Simulation summary

ordered Sn₀.₅Si₀.₅O₂ (space group F4̄3m) by PBE+D3 => mean electron mass 0.45 m_e
CsBiF6 (space group R-3), +1% biaxial strain in the (0001) plane by GGA-PBE => volume 21.1 Å³/atom; vs measured: unstrained CsBiF6 (R-3): volume = 18.78 Å³/atom (diffraction)
NiGa₂O₄ (space group R3m), +2.25% strain along [0001], no Poisson relaxation by PET-OMat-S (machine-learned potential) => energy relative to the unstrained cell 4.676 meV/atom, uniaxial stress, positive in tension 6.179 GPa
ZrMnSi (space group Pnma), spins ferromagnetic by GGA-PBEsol => volume 15.0 Å³/atom
ordered AlAs₀.₅P₀.₅ (space group P4̄m2), under uniaxial strain of -1.5% in the [110] direction by GGA-PBE => lowest optical phonon at the zone centre (negative if imaginary) 119.4 cm⁻¹, mean electronic relative permittivity 8.788
Ba₂CdB₆O₁₂ (space group R3̄), shear strain of +1.5% between the [11̄00] and [0001] directions by GGA-PBE => energy relative to the unstrained cell 0.094 meV/atom, shear stress 0.163 GPa
ordered In₀.₅Ga₀.₅P (space group Pmn2₁), biaxially strained by -0.75% in the (001) plane by GFN1-xTB (tight binding) => energy relative to the unstrained cell 0.832 meV/atom, mean in-plane stress, positive in tension -0.742 GPa
PtSiCSn (space group R3m), at 4 GPa by DFT-LDA => volume 14.4 Å³/atom
Cd2Ta2O7 (space group Fd-3m), +3% biaxial strain in the (001) plane, other dimensions held by GGA-PBEsol => mean distance to the nearest neighbour 2.075 Å, shortest distance from O to its first shell of neighbours 1.986 Å, longest distance from O to its first shell of neighbours 2.296 Å
NbIr3 (space group Pm-3m) by optB88-vdW => bulk modulus 314 GPa
Pb₃GeSn₂ (space group Cm) by DFT-LDA => volume 33.0 Å³/atom
Pd₂InSb (space group Pmma) by CHGNet 0.3.0 (machine-learned potential) => volume 20.7 Å³/atom
PbO, two-dimensional structure by rSCAN => ionization energy 5.08 eV
Na₂PbNP (space group P4/mmm) by PET-OMat-S (machine-learned potential) => elastic constant C44 25.75 GPa
PbSn₄Te₅ (space group I4/mmm) by HSE06 hybrid DFT => computed band gap 0.37 eV
Ta4NbN5 (space group Amm2) by LAK => computed band gap 0.00 eV
rhombohedral Sb (space group R3̄m), biaxially strained by -1.2% in the (0001) plane by DFT-LDA => energy relative to the unstrained cell 2.633 meV/atom, mean in-plane stress, positive in tension -1.074 GPa
Sc3BSn (space group Pm-3m) by PET-OMat-S (machine-learned potential) => longitudinal speed of sound in a polycrystal 6.438 km/s, transverse speed of sound in a polycrystal 3.979 km/s, elastic Debye temperature 479.8 K
Sc₅InAlN₇ (space group Cm), biaxially strained by -2.4% in the (001) plane by r2SCAN meta-GGA => volume 10.8 Å³/atom
15R-ZnS (space group R3m), shear strain of +2.25% between the [112̄0] and [11̄00] directions by GGA-PBEsol => hole mass (harmonic mean over directions) 0.442 m_e, energy relative to the unstrained cell 1.038 meV/atom, shear stress 0.763 GPa; vs measured: unstrained ZnS (wurtzite, P63mc): hole mass = 0.6 m_e
TiSi (space group Cmmm), under uniaxial strain of +1.6% in the [001] direction by GGA-PBEsol (remark: without LO-TO splitting) => top optical phonon 353 cm-1
In4As3P (space group P-43m) by GFN1-xTB (tight binding) => bulk modulus 56 GPa
ordered HfS₁.₅Se₀.₅, two-dimensional structure by HSE06 hybrid DFT => electron affinity 4.88 eV
NbMoSe₂S₂ (space group P3m1), under uniaxial strain of -1.5% in the [11̄00] direction by PBE+D3(BJ) => volume 19.0 Å³/atom
La₂WO₆ (space group I4̄2m), biaxially strained by -1% in the (001) plane by GGA-PBE => computed smallest direct gap 4.148 eV
Cu₂GaAlO₄ (space group P3̄m1), biaxially strained by -1.2% in the (0001) plane by GGA-PBEsol => volume 10.2 Å³/atom
open-framework Si (Si24) (space group Cmcm) by HSE06@PBE => computed band gap 1.08 eV; vs measured: band gap = 1.29 eV (powder, optical absorption edge)
Cu4SnSiO8 (space group C2/m) by GGA-PBEsol => computed band gap 0.00 eV
CaMgAsI (space group Pmm2) by GGA-PBE => energy of formation -0.92 eV/atom
HfTiZr₂S₈ (space group C222) by GGA-PBE => volume 23.3 Å³/atom
L12 MnZn₃ (space group Pm3̄m) by TPSS (remark: not the ground state) => density of states within about 0.2 eV of the Fermi level 0.554 states/eV per atom, mean Fermi velocity 5.023 10⁵ m/s, spin polarisation near the Fermi level -29.43 %, largest spin moment on one atom 2.876 μB; vs measured: MnZn3 (α): ordered moment = 2.5 μB (for Mn, neutron diffraction)
Cu (space group Fd3̄m) by EAM (force field) => energy relative to the hcp structure 142.2 meV/atom